DFT results

orthorhombic Br₃Cs₂HgI in Immm by r2SCAN (remark: without LO-TO splitting) => highest Γ-point phonon frequency 127 1/cm
orthorhombic AgW₅ in Cmmm by PET-OMat-S (machine-learned potential) => min. optical phonon freq. at Γ (imag. as negative) 64.98 1/cm
orthorhombic Ca₂CuO₃ in Immm, -3% uniaxial strain along [100] by HSE06 (remark: without LO-TO splitting) => highest Γ-point phonon frequency 642 1/cm; vs experiment: unstrained Ca2CuO3 (Immm): highest zone-centre phonon 670 cm⁻¹ (powder, FTIR transmission)
monoclinic S₆TiZr₂ in C2/m by r²SCAN+rVV10 => formation energy -1.77 eV per atom
hexagonal GaNiW in P6̄2m by PBEsol+DMFT => max. long-lived d moment (PM state) 0.065 μ_B, largest instantaneous d-electron local moment 1.046 μ_B, quasiparticle mass renormalisation 1.104
Bi2OSe2 in Cmc21 by SevenNet-l3i5 (machine-learned potential) => formation energy -0.62 eV per atom
rhombohedral BaBi₂S₄ in R3̄m by r²SCAN+rVV10 => mean atomic volume 27.8 Å^3/atom
monoclinic O₆SbSnTa in C2 by r2SCAN (remark: doubtful: two programs disagree under PBEsol) => calculated energy gap 1.53 eV